In2Al2PSb3 [R3m], -1% biaxial strain in the (0001) plane
functional: r²SCAN
remark: without LO-TO splitting
highest Γ-point phonon frequency: 413 cm-1

NiFe5 [P4/mmm], uniaxial strain ε = -3% along [001]
functional: PBEsol
remark: not the ground state; without LO-TO splitting
highest Γ-point phonon frequency: 355 cm-1

MnSi2 [I4/mcm]
functional: PBEsol
remark: without LO-TO splitting
highest Γ-point phonon frequency: 426 cm-1

Rb2AuCl [Cmcm], +1.2% uniaxial strain along [010]
functional: r²SCAN
remark: without LO-TO splitting
highest Γ-point phonon frequency: 143 cm-1

Ga5N2As3 [R3m]
functional: r²SCAN
remark: without LO-TO splitting
highest Γ-point phonon frequency: 627 cm-1

Mg5CaAs4 [P-3m1]
functional: r²SCAN
remark: without LO-TO splitting
highest Γ-point phonon frequency: 289 cm-1

chalcopyrite AgGaSe2 [I-42d], +2.4% uniaxial strain along [110], other dimensions held
functional: r²SCAN
remark: without LO-TO splitting
highest Γ-point phonon frequency: 234 cm-1
experiment: unstrained AgGaSe2 (I-42d): highest zone-centre phonon = 252.1 cm⁻¹ (polarised infrared spectroscopy)

SnSc2As [R-3m]
functional: SevenNet-0 (machine-learned potential)
remark: without LO-TO splitting
highest Γ-point phonon frequency: 205 cm-1

NiFe2 [Fd-3m]
functional: EAM (force field)
remark: without LO-TO splitting
highest Γ-point phonon frequency: 498 cm-1

MgCd2Se3 [P-3m1]
functional: r²SCAN
remark: without LO-TO splitting
highest Γ-point phonon frequency: 266 cm-1

Na3TeO3F3 [R3], 3 GPa
functional: MACE-MPA-0+D3(BJ) (machine-learned potential)
remark: without LO-TO splitting
highest Γ-point phonon frequency: 766 cm-1

Tl2MgSiSe4 [I-42m]
functional: PET-OMat-S (machine-learned potential)
remark: without LO-TO splitting
highest Γ-point phonon frequency: 398 cm-1

HgCa [Cmcm]
functional: MACE-MPA-0 (machine-learned potential)
remark: without LO-TO splitting
highest Γ-point phonon frequency: 148 cm-1

SnScMg2 [P4/mmm]
functional: SG4
remark: without LO-TO splitting
highest Γ-point phonon frequency: 272 cm-1

RhAsSe [P213]
functional: PBEsol
remark: without LO-TO splitting
highest Γ-point phonon frequency: 276 cm-1

ZnSc2SiO6 [R3]
functional: PBEsol
remark: without LO-TO splitting
highest Γ-point phonon frequency: 702 cm-1

InRh2Zn [Fm-3m]
functional: MACE-MPA-0 (machine-learned potential)
remark: without LO-TO splitting
highest Γ-point phonon frequency: 185 cm-1

Y3Ga2InN6 [C2/m]
functional: HSE06
remark: without LO-TO splitting
highest Γ-point phonon frequency: 681 cm-1

SnPd3Se5 [R3]
functional: r²SCAN
remark: without LO-TO splitting
highest Γ-point phonon frequency: 207 cm-1

MnCrB2 [Amm2]
functional: PBEsol
remark: without LO-TO splitting
highest Γ-point phonon frequency: 790 cm-1

Hf3C2N [P-3m1]
functional: r²SCAN
remark: without LO-TO splitting
highest Γ-point phonon frequency: 660 cm-1

PbCsBr3 [R-3c]
functional: PBEsol
remark: without LO-TO splitting
highest Γ-point phonon frequency: 157 cm-1

C40 TiSi2
functional: PBEsol
remark: without LO-TO splitting
highest Γ-point phonon frequency: 393 cm-1

zinc-blende AlAs [F-43m], +1% biaxial strain in the (111) plane
functional: r²SCAN
remark: without LO-TO splitting
highest Γ-point phonon frequency: 354 cm-1
experiment: unstrained AlAs (zinc blende, F-43m): highest zone-centre phonon = 363 cm⁻¹ (Raman)